[HSE06 hybrid DFT] ScAlN2 (#156): calculated bandgap energy = 4.5 eV
[GW (G₀W₀@PBE)] half-Heusler ScAuSn, at 1.5 GPa: calculated bandgap energy = 0.2 eV
[GW (G₀W₀@PBE)] rock salt sodium fluoride, under biaxial strain of -0.5% in the (001) plane: calculated bandgap energy = 10.6 eV; vs measured: unstrained NaF (Fm-3m): band gap = 11.5 eV
[HSE06 hybrid DFT] Cu4IBr3 (P-43m): calculated bandgap energy = 2.3 eV
[DFT (PBE)] VWCN (#160): calculated bandgap energy = 0.0 eV
[HSE06 hybrid DFT] wurtzite boron phosphide: calculated bandgap energy = 1.7 eV; vs measured: BP (zinc blende, F-43m): band gap = 2.0 eV
[GW (G₀W₀@PBE)] zinc blende boron nitride, +1.2% [110] uniaxial strain: calculated bandgap energy = 5.9 eV; vs measured: unstrained BN (cubic (zincblende), F-43m): band gap = 6.0 eV (indirect)
[DFT-LDA] NaCl-type calcium selenide: calculated bandgap energy = 1.8 eV; vs measured: band gap = 3.85 eV
[GW (G₀W₀@PBEsol)] rock-salt BaS (Fm-3m): calculated bandgap energy = 3.4 eV; vs measured: band gap = 3.81 eV (an indirect gap, at an unstated temperature)
[HSE06@PBE] 2H-tin(IV) sulfide (#164), -0.75% [1-100] uniaxial strain (remark: doubtful: the step to a band edge, which was taken from another method's bands, may not hold here): calculated bandgap energy = 2.0 eV; vs measured: SnS2 (P-3m1): band gap = 2.1 eV (n-type)
[r2SCAN+rVV10] orthorhombic SiS2 (Ibam), +2.4% biaxial strain in the (100) plane, other dimensions held: calculated bandgap energy = 3.0 eV
[DFT (PBEsol)] cubic aluminium phosphide, +0.75% [001]/[110] shear strain: calculated bandgap energy = 1.4 eV; vs measured: unstrained AlP (sphalerite, F-43m): band gap = 2.5 eV (298 K)
[DFT (PBEsol)] Ba2ClF3 (Pn-3m): calculated bandgap energy = 6.0 eV
[WC] Ga2Cu (#164): calculated bandgap energy = 0.0 eV
[PBE0@PBE] diamond (carbon), under biaxial strain of +1.6% in the (001) plane: calculated bandgap energy = 5.3 eV; vs measured: unstrained C (diamond, Fd-3m): band gap = 5.48 eV (CVD)
[PBE0] zinc blende gallium(III) phosphide: calculated bandgap energy = 3.0 eV; vs measured: band gap = 2.24 eV (sphalerite, 298 K)
[DFT (PBE)] WVN2 (#187): calculated bandgap energy = 0.0 eV
[GLLB-SC] TiSi2C3 (I-4m2): calculated bandgap energy = 1.7 eV
[HSE06@PBE] 1T-tin(IV) selenide (#164): calculated bandgap energy = 0.9 eV; vs measured: band gap = 1.02 eV
[HSE06@PBE] CaAlSiH (#156): calculated bandgap energy = 0.8 eV
[DFT (PBEsol)] hexagonal Ag2O (P-3m1), on the lattice of Ag2F: calculated bandgap energy = 0.0 eV; vs measured: unstrained Ag2O (Pn-3m): band gap = 1.46 eV
[r2SCAN+rVV10] HfIr3 (Pm-3m): calculated bandgap energy = 0.0 eV
[B3LYP] zinc-blende CdTe (F-43m), +3% biaxial strain in the (001) plane, other dimensions held: calculated bandgap energy = 1.5 eV; vs measured: unstrained CdTe (F-43m): band gap = 1.45 eV (298 K)
[HSE06 hybrid DFT] rock salt magnesium selenide (#225): calculated bandgap energy = 2.7 eV; vs measured: MgSe (zinc blende, F-43m): band gap = 4.05 eV (300 K)
[mBJ] ScInN2 (#115): calculated bandgap energy = 2.4 eV
[DFT (PBE)] bismuth oxyselenide (#139), (001)-plane biaxial strain: +2.25%, cell clamped out of plane: calculated bandgap energy = 0.2 eV
[HSE06@PBE] MgBeSe2 (#156): calculated bandgap energy = 3.6 eV
[LDA (VWN)] YNiSb (#216), at 4.5 GPa: calculated bandgap energy = 0.3 eV
[optB88-vdW] InBNP (#156): calculated bandgap energy = 0.0 eV
[PBE0@PBE] CaZnC2O6 (R-3): calculated bandgap energy = 7.0 eV
[r2SCAN meta-GGA] TaTiMoP3 (P3m1): calculated bandgap energy = 0.0 eV
[PBE0@PBE] TlLi2Sb (Fm-3m): calculated bandgap energy = 1.0 eV